Computed values

Compound	Space group	System	Functional	Remark	Result	experimental value
ordered AlSe0.5S0.5	Pmn21	-	DD-r2SCANH	-	calculated energy band gap 2.93 eV	-
SnBr2	C2/m	+0.75% uniaxial strain along [100]	r2SCAN+rVV10	-	length of lattice vector a 13.25 Å; lattice parameter b 4.256 Å; unit-cell edge length c 9.984 Å; crystallographic density D_x 4.931 g/cc; avg. NN distance r_NN 2.887 Å; shortest center-to-vertex distance in the Sn coordination polyhedron 2.798 Å	unstrained SnBr2 (Pnma): density = 4.923 g/cm³
K3YNb2O8	P-3m1	-	DD-r2SCANH	-	calculated energy band gap 7.75 eV	-
GaN	P42/mnm	-	DFT (PBEsol)	-	formation enthalpy -0.53 eV/atom	GaN (P63mc): formation enthalpy = -160 kJ/mol
TiSi4C5	I-4	-	DFT (PBEsol)	-	wavenumber of the lowest-lying optical phonon at the Brillouin zone centre (negative if imaginary) 284.4 cm⁻¹; ⟨ε_∞⟩ 9.869; directionally averaged long-wavelength refractive index 3.141; extraordinary minus ordinary refractive index -0.001	-
ordered Sr0.8Ca0.2O	I4/m	-	r2SCAN meta-GGA	-	⟨ε_∞⟩ 3.523; directionally averaged long-wavelength refractive index 1.877; extraordinary minus ordinary refractive index -0.001	-
Pb2CaS3	P-3m1	-	DFT-LDA	-	wavenumber of the lowest-lying optical phonon at the Brillouin zone centre (negative if imaginary) 50.76 cm⁻¹	-
In3Ga4P6As	R3m	+3% biaxial strain in the (0001) plane, other dimensions held	HSE06 hybrid DFT	-	avg. NN distance r_NN 2.452 Å; shortest center-to-vertex distance in the As coordination polyhedron 2.522 Å; maximum distance from As to its first-shell neighbors 2.665 Å	-
tetragonal LaVO4	I41/amd	at 1.5 GPa	r2SCAN meta-GGA	without LO-TO splitting	top zone-centre optical mode 893 cm⁻¹	LaVO4 (monazite, P21/c) at ambient pressure: highest zone-centre phonon = 881 cm⁻¹ (infrared)
ZrNi2Si2	I4/mmm	-2.25% biaxial strain in the (110) plane	r2SCAN meta-GGA	-	volume per atom 13.2 Å^3/atom	unstrained ZrNi2Si2 (I4/mmm): volume = 13.61 Å³/atom (diffraction)
InSbS4	P2/m	-1% uniaxial strain along [010]	HSE06+D3	-	length of lattice vector a 6.049 Å; lattice parameter b 3.611 Å; unit-cell edge length c 6.380 Å; crystallographic density D_x 4.347 g/cc; avg. NN distance r_NN 2.514 Å; shortest center-to-vertex distance in the In coordination polyhedron 2.589 Å	-
ordered Ta0.75Nb0.25Cr2	P-4m2	-	r2SCAN-L	-	volume per atom 13.7 Å^3/atom	-
V2CuCS2	P3m1	-	TM	doubtful: the cell isn't fully relaxed	formation enthalpy -0.66 eV/atom	-
MgZnGeO4	Imma	-	r2SCAN meta-GGA	-	crystallographic density D_x 5.229 g/cc; avg. NN distance r_NN 1.919 Å; length of lattice vector a 5.868 Å; lattice parameter b 5.879 Å; unit-cell edge length c 8.334 Å; mean interatomic distance between germanium and its 6 nearest neighbouring atoms 1.924 Å	-
ordered AlAs0.2Sb0.8	R3m	+0.75% shear strain between [0001] and [11-20]	r2SCAN meta-GGA	without LO-TO splitting	top zone-centre optical mode 359 cm⁻¹	-
ordered Al2S2Te0.5Se0.5	Imm2	-	DFT-LDA	-	calculated energy band gap 2.33 eV	-